Task: estimate the DFT (PBEsol) result for orthorhombic Cs2ZnSn (#63).
Answer: V/N 41.7 Å^3/atom

Q: What does PBEsol+D3(BJ) give for monoclinic AlIn3Se8 (#8) (remark: doubtful)?
A: The hole effective mass (harmonic mean over directions) is 0.573 m_0.

Task: estimate the DFT (r2SCAN) result for orthorhombic Ba2SnO4 (dibarium stannate) (#55).
Answer: V/N 16.9 Å^3/atom
In the lab, Ba2SnO4 (I4/mmm) shows a volume of 16.17 Å³/atom (diffraction).

Task: estimate the hybrid DFT (HSE06) result for tetragonal Nb2RuAg (#123) (on the lattice of Nb2RuNi).
Answer: electronic DOS in a window of about ±0.2 eV centered on the Fermi energy 0.622 states/eV per atom and average vF 5.950 10⁵ m/s

Task: estimate the hybrid DFT (HSE06) result for cubic BZO (#221) (-1% uniaxial strain along [001]).
Answer: calculated Eg^dir 4.885 eV
Measurements on unstrained BaZrO3 (cubic perovskite, Pm-3m) find a smallest direct gap of 5.3 eV (Gamma-Gamma).

Q: What does HLE16 give for RbLuRuH6 (F-43m)?
A: The electron band mass is 0.99 m_0.

Q: What does DFT (r2SCAN) give for monoclinic CdSnGeZnO4 (#6) (remark: without LO-TO splitting)?
A: The highest optical phonon frequency at Γ is 617 cm^-1.

Q: What does DFT (PBEsol) give for monoclinic Ag3Tl2BiO6 (#12) (-0.8% biaxial strain in the (100) plane) (remark: without LO-TO splitting)?
A: The highest optical phonon frequency at Γ is 534 cm^-1.

Q: What does r2SCAN+D3(BJ)-ATM give for monoclinic Ca3PF3 (#11)?
A: The lowest Γ-point phonon frequency excluding acoustic modes (imaginary reported as negative) is -99.20 cm^-1.

Q: What does HSE12s+SOC give for orthorhombic Zr3TaCN3 (#38)?
A: The calculated electronic band gap is 0.00 eV.

Task: estimate the DFT (r2SCAN) result for tetragonal Li2ScBO4 (#82).
Answer: ΔHf -2.75 eV per atom

Q: What does mBEEF give for tetragonal ScCo3Al2 (#123)?
A: The electronic DOS in a window of about ±0.2 eV centered on the Fermi energy is 0.391 states/eV per atom.

Task: estimate the DFT (r2SCAN) result for rhombohedral Sr3Zn3BiAs2H3 (#146) (at 2.5 GPa) (remark: without LO-TO splitting).
Answer: highest optical phonon frequency at Γ 1295 cm^-1

Q: What does DFT (PBEsol) give for monoclinic HfZr2TaN4 (#10)?
A: The V/N is 11.3 Å^3/atom.

Q: What does HISS+SOC give for tetragonal ZrTiAu (#107) (on the lattice of ZrTiPd)?
A: The calculated electronic band gap is 0.00 eV.

Task: estimate the r2SCAN+D3(BJ)-ATM result for monoclinic CsRbK2Au2Bi2 (#6) (remark: doubtful).
Answer: hole effective mass (harmonic mean over directions) 1.649 m_0

Task: estimate the DFT (r2SCAN) result for rhombohedral SrMgAsCl (#160).
Answer: V/N 28.2 Å^3/atom

Task: estimate the HISS+SOC result for orthorhombic NbMo2 (#63) (at 6 GPa).
Answer: V/N 15.7 Å^3/atom

Task: estimate the hybrid DFT (HSE06) result for NaSrCaInBr6 (R3).
Answer: calculated Eg^dir 4.304 eV

Task: estimate the SevenNet-0 (machine-learned potential) result for monoclinic TaNbW2C2 (#6).
Answer: Hill-averaged shear modulus GH 81.62 GPa, isotropic Young's modulus in the Voigt–Reuss–Hill (VRH) scheme 222.6 GPa, isotropic Poisson ratio (VRH) 0.363, longitudinal wave velocity of the polycrystalline aggregate 5.260 km/s, transverse acoustic velocity vT in polycrystalline form 2.437 km/s and Debye temperature from elastic constants 344.0 K

Q: What does DFT-LDA give for tetragonal Al5N4P (#119)?
A: The V/N is 11.7 Å^3/atom.

Q: What does DFT (r2SCAN) give for Hf4CuGaC2 (P-6m2)?
A: The theoretical density is 11.47 g/cm3, the mean nearest-neighbor separation is 2.414 Å, the cell length a is 3.268 Å, the length of lattice vector c is 13.64 Å and the average of the 3 shortest interatomic distances from the Hf site is 2.278 Å.

Task: estimate the optPBE-vdW result for Sn3NiN (Cmcm).
Answer: V/N 18.3 Å^3/atom

Task: estimate the hybrid DFT (HSE06) result for Ta3Nb3CN2 (P3m1).
Answer: V/N 13.5 Å^3/atom